ordered NbMnRuAl$_{0.75}$Ga$_{0.25}$ (P$\bar{4}$3m) was studied in DFT (r2SCAN), where its lattice constant a equals 6.084 Å, its density equals 8.453 g/cm³ and its mean distance to the nearest neighbour equals 2.624 Å.

Within HSE06+D3, HfZr2Se6 (P-31m) (P-31m order with 67% unlike pairs) is found to have a lattice constant a of 6.514 Å, a lattice constant c of 6.320 Å, a density of 5.968 g/cm³ and a mean distance to the nearest neighbour of 2.666 Å.

Within DFT (r2SCAN), BaSc$_{4}$Ga$_{5}$ (P4/mmm) is found to have a lattice constant a of 3.484 Å, a lattice constant c of 17.31 Å, a density of 5.259 g/cm³ and a mean distance to the nearest neighbour of 2.957 Å.

LaLiCdAs2 (P3m1) (-1.5% biaxial strain in the (0001) plane) was studied in hybrid DFT (HSE06), where its lattice constant a equals 4.339 Å, its lattice constant c equals 7.205 Å, its density equals 5.770 g/cm³, its mean distance to the nearest neighbour equals 2.741 Å, its shortest distance from Li to its first shell of neighbours equals 2.655 Å and its longest distance from Li to its first shell of neighbours equals 3.076 Å.

MnV2O2F8 (C2/m) (at 1 GPa) was studied in rev-vdW-DF2, where its lattice constant a equals 8.447 Å, its lattice constant b equals 6.546 Å, its lattice constant c equals 7.267 Å, its density equals 3.127 g/cm³, its mean distance to the nearest neighbour equals 1.781 Å and its mean distance from the Mn site to its 6 nearest neighbours equals 2.050 Å.

Within DFT (r2SCAN), Hf$_{2}$ZnAl (Pmmm) is found to have a lattice constant a of 3.021 Å, a lattice constant b of 3.979 Å, a lattice constant c of 6.044 Å, a density of 10.27 g/cm³, a mean distance to the nearest neighbour of 2.916 Å and a shortest distance from Zn to another atom of 2.913 Å.

Mg$_{2}$Ir$_{2}$Ga$_{3}$ (C2/m) (+1.2% biaxial strain in the (001) plane) was studied in DFT (r2SCAN), where its lattice constant a equals 9.606 Å, its lattice constant b equals 3.921 Å, its lattice constant c equals 6.812 Å, its density equals 8.933 g/cm³, its mean distance to the nearest neighbour equals 2.575 Å and its shortest distance from Mg to its first shell of neighbours equals 2.769 Å.

Co3PtNi2 (P2/m) (+0.75% uniaxial strain along [010]) was studied in DFT-PBEsol, where its lattice constant a equals 4.362 Å, its lattice constant b equals 2.563 Å, its lattice constant c equals 6.117 Å, its density equals 11.88 g/cm³, its mean distance to the nearest neighbour equals 2.446 Å and its shortest distance from Co to its first shell of neighbours equals 2.399 Å.

Within DFT (r2SCAN), Sc3Y2Ga2N7 (R3m) (+1.2% biaxial strain in the (0001) plane) is found to have a lattice constant a of 3.276 Å, a lattice constant c of 54.13 Å, a density of 5.448 g/cm³, a mean distance to the nearest neighbour of 2.267 Å, a shortest distance from Y to its first shell of neighbours of 2.360 Å and a longest distance from Y to its first shell of neighbours of 2.387 Å.

Within DFT-PBEsol, ordered Ba$_{0.5}$Ca$_{0.5}$Mn$_{2}$As$_{2}$ (Pm) (+1% biaxial strain in the (001) plane) is found to have a lattice constant a of 6.957 Å, a lattice constant b of 3.792 Å, a lattice constant c of 7.276 Å, a density of 6.050 g/cm³, a mean distance to the nearest neighbour of 2.541 Å and a shortest distance from Ca to its first shell of neighbours of 3.021 Å.

As measured, AuCl3 (P21/c) has a = 6.57, b = 11.04, c = 6.44 Å (X-ray cell quoted from Acta Cryst. 11, on the paper's own axes) and a density of 4.7 g/cm³. AuCl$_{3}$ (P2$_{1}$/c) was studied in r2SCAN+D3(BJ), where its lattice constant a equals 6.470 Å, its lattice constant b equals 10.95 Å, its lattice constant c equals 6.357 Å, its density equals 4.858 g/cm³, its mean distance to the nearest neighbour equals 2.283 Å and its β of the conventional cell equals 112.9 °.

In experiments on unstrained PuB2 (AlB2 type, P6/mmm), a = 3.18 Å. In experiments on unstrained PuB2 (P6/mmm), the density is 12.81 g/cm³ (X-ray). AlB2-type PuB$_{2}$ (P6/mmm) (+1% uniaxial strain along [0001]) was studied in DFT-PBEsol (remark: not the ground state), where its lattice constant a equals 3.104 Å, its lattice constant c equals 3.980 Å, its density equals 13.28 g/cm³, its mean distance to the nearest neighbour equals 2.087 Å, its shortest distance from Pu to its first shell of neighbours equals 2.678 Å and its longest distance from Pu to its first shell of neighbours equals 2.678 Å.

Hf2GeSiO8 (P-4m2) was studied in DFT-PBEsol, where its lattice constant a equals 3.761 Å, its lattice constant c equals 9.957 Å, its density equals 6.905 g/cm³, its mean distance to the nearest neighbour equals 1.880 Å, its shortest distance from Si to its first shell of neighbours equals 1.737 Å and its longest distance from Si to its first shell of neighbours equals 1.901 Å.

BaNi4InO7 (F-43m) (spins parallel) was studied in DFT-PBEsol, where its lattice constant a equals 8.673 Å, its density equals 6.099 g/cm³ and its mean distance to the nearest neighbour equals 1.993 Å.

NaGeBiTe3 (P3m1) was studied in hybrid DFT (HSE06), where its lattice constant a equals 4.357 Å, its lattice constant c equals 11.26 Å, its density equals 6.165 g/cm³, its mean distance to the nearest neighbour equals 3.068 Å, its shortest distance from Ge to its first shell of neighbours equals 2.900 Å and its longest distance from Ge to its first shell of neighbours equals 3.189 Å.

Within DFT (r2SCAN), Ni3AgSb2Bi (Cm) (-0.75% uniaxial strain along [001]) is found to have a lattice constant a of 12.54 Å, a lattice constant b of 4.119 Å, a lattice constant c of 5.004 Å, a density of 9.612 g/cm³, a mean distance to the nearest neighbour of 2.551 Å and a shortest distance from Ag to its first shell of neighbours of 2.678 Å.

ordered AlTeBr$_{0.25}$Cl$_{0.25}$I$_{0.5}$ (P1) was studied in HSE06+D3, where its lattice constant a equals 7.938 Å, its lattice constant b equals 7.970 Å, its lattice constant c equals 8.259 Å, its density equals 3.685 g/cm³ and its mean distance to the nearest neighbour equals 2.439 Å.

C$_{2}$H$_{2}$Cl$_{4}$ (P2$_{1}$/c) (at 0.5 GPa) was studied in r2SCAN+D3(BJ), where its lattice constant a equals 8.681 Å, its lattice constant b equals 10.36 Å, its lattice constant c equals 12.11 Å, its density equals 2.048 g/cm³, its mean distance to the nearest neighbour equals 1.431 Å and its shortest distance from C to its first shell of neighbours equals 1.088 Å.

When unstrained NaNCO (F5_1 type, R3m) is measured, the density is 1.937 g/cm³. When unstrained NaNCO (R3m) is measured, a = 3.576, c = 15.1 Å. Within DFT-PBEsol, NaNCO (R3m) (+1.2% biaxial strain in the (0001) plane) is found to have a lattice constant a of 3.651 Å, a lattice constant c of 15.02 Å, a density of 1.868 g/cm³, a mean distance to the nearest neighbour of 1.514 Å, a shortest distance from Na to its first shell of neighbours of 2.444 Å and a longest distance from Na to its first shell of neighbours of 2.503 Å.

In the lab, CCl2F2 (Fdd2) shows a = 10.168, b = 14.964, c = 5.1 Å (1.5 K, powder neutron diffraction, on the paper's own axes). CCl$_{2}$F$_{2}$ (Fdd2) (at 1 GPa) was studied in HSE06+D3, where its lattice constant a equals 10.12 Å, its lattice constant b equals 14.76 Å, its lattice constant c equals 4.951 Å, its density equals 2.171 g/cm³, its mean distance to the nearest neighbour equals 1.500 Å and its shortest distance from Cl to its first shell of neighbours equals 1.736 Å.

When K3Bi (Na3As type, P63/mmc) at ambient pressure is measured, a = 6.18, c = 10.93 Å. When K3Bi (hexagonal, P63/mmc) at ambient pressure is measured, the density is 2.98 g/cm³ (calculated (X-ray) density). Within DFT-PBEsol, hexagonal K$_{3}$Bi (P6$_{3}$/mmc) (at 4 GPa) is found to have a lattice constant a of 5.720 Å, a lattice constant c of 10.03 Å, a density of 3.813 g/cm³, a mean distance to the nearest neighbour of 3.306 Å, a shortest distance from Bi to its first shell of neighbours of 3.302 Å and a longest distance from Bi to its first shell of neighbours of 3.694 Å.

Within DFT (r2SCAN), La$_{3}$Au$_{2}$ (I4/mmm) is found to have a lattice constant a of 3.816 Å, a lattice constant c of 19.75 Å, a density of 9.358 g/cm³, a mean distance to the nearest neighbour of 3.225 Å and a shortest distance from Au to another atom of 3.206 Å.

Within DFT (r2SCAN), ordered Sn$_{0.25}$Ge$_{0.5}$Si$_{0.25}$O$_{2}$ (Cmmm) (-0.8% uniaxial strain along [010]) is found to have a lattice constant a of 6.213 Å, a lattice constant b of 6.286 Å, a lattice constant c of 5.862 Å, a density of 6.093 g/cm³, a mean distance to the nearest neighbour of 1.853 Å and a shortest distance from Ge to its first shell of neighbours of 1.897 Å.

Within DFT (r2SCAN), TaTiNb5Pd (Immm) (-1.2% uniaxial strain along [100]) is found to have a lattice constant a of 6.400 Å, a lattice constant b of 6.550 Å, a lattice constant c of 6.596 Å, a density of 9.605 g/cm³, a mean distance to the nearest neighbour of 2.822 Å and a shortest distance from Pd to its first shell of neighbours of 2.822 Å.

SrB$_{2}$PtO$_{6}$ (R$\bar{3}$) (-1.2% biaxial strain in the (0001) plane) was studied in hybrid DFT (HSE06), where its lattice constant a equals 4.797 Å, its lattice constant c equals 17.17 Å, its density equals 5.829 g/cm³, its mean distance to the nearest neighbour equals 1.548 Å, its shortest distance from Pt to its first shell of neighbours equals 1.994 Å and its longest distance from Pt to its first shell of neighbours equals 1.994 Å.

Ti$_{2}$AsPSe$_{8}$ (C2/m) (-3.6% biaxial strain in the (001) plane) was studied in r2SCAN+D3(BJ), where its lattice constant a equals 11.62 Å, its lattice constant b equals 6.699 Å, its lattice constant c equals 8.591 Å, its density equals 5.478 g/cm³, its mean distance to the nearest neighbour equals 2.497 Å and its shortest distance from Se to its first shell of neighbours equals 2.459 Å.

CsVCl$_{6}$ (R$\bar{3}$m) was studied in hybrid DFT (HSE06), where its lattice constant a equals 6.902 Å, its lattice constant c equals 18.71 Å, its density equals 2.559 g/cm³, its mean distance to the nearest neighbour equals 2.454 Å and its shortest distance from V to another atom equals 2.247 Å.

Ba2Cu2Cd2Te5 (P-1) was studied in DFT-PBEsol, where its lattice constant a equals 4.564 Å, its lattice constant b equals 8.041 Å, its lattice constant c equals 10.24 Å, its density equals 6.317 g/cm³ and its mean distance to the nearest neighbour equals 2.811 Å.

Within DFT (r2SCAN), La$_{4}$OsRhFe$_{2}$Si$_{8}$ (Cm) is found to have a lattice constant a of 8.465 Å, a lattice constant b of 8.186 Å, a lattice constant c of 8.849 Å, a density of 6.611 g/cm³, a mean distance to the nearest neighbour of 2.553 Å and a β of the conventional cell of 103.8 °.

Within DFT-PBEsol, O7 Pb1 Pr2 Sc2 (I4/mmm) is found to have a lattice constant a of 4.009 Å, a lattice constant c of 20.52 Å, a density of 6.957 g/cm³, a mean distance to the nearest neighbour of 2.141 Å, a shortest distance from Pb to its first shell of neighbours of 2.835 Å and a longest distance from Pb to its first shell of neighbours of 3.061 Å.

Lu$_{3}$CuGeS$_{7}$ (P6$_{3}$) (at 5 GPa) was studied in hybrid DFT (HSE06), where its lattice constant a equals 9.529 Å, its lattice constant c equals 5.626 Å, its density equals 6.647 g/cm³, its mean distance to the nearest neighbour equals 2.315 Å, its shortest distance from S to its first shell of neighbours equals 2.158 Å and its longest distance from S to its first shell of neighbours equals 2.219 Å.

Within DFT (r2SCAN), SnSi$_{5}$C$_{6}$ (R3) is found to have a lattice constant a of 5.466 Å, a lattice constant c of 15.53 Å, a density of 4.105 g/cm³, a mean distance to the nearest neighbour of 1.904 Å, a shortest distance from Si to its first shell of neighbours of 1.860 Å and a longest distance from Si to its first shell of neighbours of 1.969 Å.